RbV3O6(SeO3)2 (P63): calculated and measured properties

### Volume
| source | value | notes |
|---|---|---|
| DFT (r2SCAN) | 13.99 Å³/atom | calculated |
| expt. | 14.05 Å³/atom | 293 K, diffraction |